Crystal  Space group  Case  experimental value  Theory  Remark  Result
TiFe  Pm-3m  -  formation enthalpy -45 kJ/mol (298 K, solution calorimetry in liquid Al)  GGA-PBE  doubtful: it includes the strain energy of another functional's geometry  enthalpy of formation -0.42 eV/atom
HfMoN₂  P6̄m2  -  -  LDA  -  near-Fermi-level density of states (DOS, window half-width ≈ 0.2 eV) 0.445 states/eV per atom; Fermi-surface average of v_F 4.601 10⁵ m/s
ordered Pb₃Sn₂Se₁.₅S₀.₅Te₃  C2  -  -  GGA-PBEsol  -  mean atomic volume 30.2 Å^3/atom
ordered GaTe₀.₅Se₀.₂₅S₀.₂₅  P3m1  Sb substituting for S, 1 out of 4  -  LDA  doubtful  total spin moment per cell 0.001 Bohr magnetons; maximum spin magnetic moment on a single atom 0.000 Bohr magnetons
W₃S₄Se₂  Cm  -  -  optB88-vdW  -  lowest optical-branch frequency at the BZ center (negative for an imaginary mode) 101.3 cm-1
NiFe  -  film with its surfaces parallel to the (110) planes, ~9 Å slab cut parallel to {100} of the cubic parent structure, with Mn occupying the outermost Fe sites  -  LDA  -  WF 4.28 eV
SnPtS₂Se₂  P3m1  neutral S vacancy (next to 3 Pt), 24-atom supercell, elemental reference states  -  SCAN  doubtful: it includes the strain energy of another functional's geometry  formation energy 2.28 eV
MgAg₂GeTe₄  C2  -  -  LDA  -  mean atomic volume 30.3 Å^3/atom
Ga₂O₃  R3̄  -  Ga2O3 (C2/m): band gap 4.7 eV (approximate value)  r²SCAN+D4  -  calculated VBM–CBM gap 3.62 eV
TiNb₂TaC₄  P2/m  neutral Ta-on-Nb antisite defect (site 2 of 2), 32-atom supercell, elemental reference states  -  r²SCAN+rVV10  -  formation energy -0.14 eV
scheelite-type ZrGeO₄  -  -  -  GGA-PBEsol  doubtful  enthalpy of formation -2.65 eV/atom
L12 ScPd₃(111) slab  Pm3̄m  film thickness 4.6 Å  -  WC  -  near-Fermi-level density of states (DOS, window half-width ≈ 0.2 eV) 0.606 states/eV per atom
ZnSiS3  R3m  -  -  PET-OMat-S (machine-learned potential)  doubtful: it includes the strain energy of another functional's geometry  enthalpy of formation -0.43 eV/atom
Rh₅PtB₆  R32  neutral Rh vacancy (site 2 of 2), 24-atom supercell, elemental reference states  -  PET-MAD-S 1.6 (machine-learned potential)  -  formation energy 2.84 eV
ZrTiSi4  Pm  -  -  rev-vdW-DF2  -  near-Fermi-level density of states (DOS, window half-width ≈ 0.4 eV) 0.289 states/eV per atom
Pd₁₂ZrGe₂Si₃  P6̄  -  -  r²SCAN  -  near-Fermi-level density of states (DOS, window half-width ≈ 0.4 eV) 0.219 states/eV per atom
OsFeSb3As  Pm  -  -  GGA-PBEsol  -  a 5.740 angstrom; length of lattice vector b 3.119 angstrom; lattice constant c 6.432 angstrom; crystallographic density D_x 9.898 g/cm^3; average nearest-neighbor distance ⟨d_NN⟩ 2.476 angstrom; average distance from Fe to its 6 nearest neighbors 2.505 angstrom
ordered Sn₀.₂₅Si₀.₇₅C  P4̄3m  Bi substituting for Sn, 1 out of 8  -  PBE+D3(BJ)  doubtful: it includes the strain energy of another functional's geometry  substitution energy 2.86 eV
6R-CaGe₂(112̄0) slab  R3̄m  film thickness 4.0 Å  -  GGA-PBEsol  -  surface energy per unit area 0.80 J/m²
ZnIn2  I4/mcm  -  -  GGA-PBE  -  a 7.061 angstrom; lattice constant c 5.601 angstrom; crystallographic density D_x 7.016 g/cm^3; average nearest-neighbor distance ⟨d_NN⟩ 2.941 angstrom; shortest interatomic distance 2.801 angstrom
CuAgBr₂  P4̄m2  -  -  LDA  -  calculated VBM–CBM gap 0.32 eV
GeSi5  P2/m  N substituting for Ge, 1 in 4  -  r²SCAN  doubtful  total spin moment per cell 0.111 Bohr magnetons; maximum spin magnetic moment on a single atom 0.034 Bohr magnetons
beta-SrSi2  I41/amd  (110) surface, 7.8 Å film  -  r²SCAN+D4  doubtful: it includes the strain energy of another functional's geometry  surface energy per unit area 0.81 J/m²
ordered Cd₀.₅Hg₀.₅S₀.₅Se₀.₅(112̄0) slab  R3m  film thickness 6.3 Å  -  PBE+D3  doubtful: it includes the strain energy of another functional's geometry  surface energy per unit area 0.45 J/m²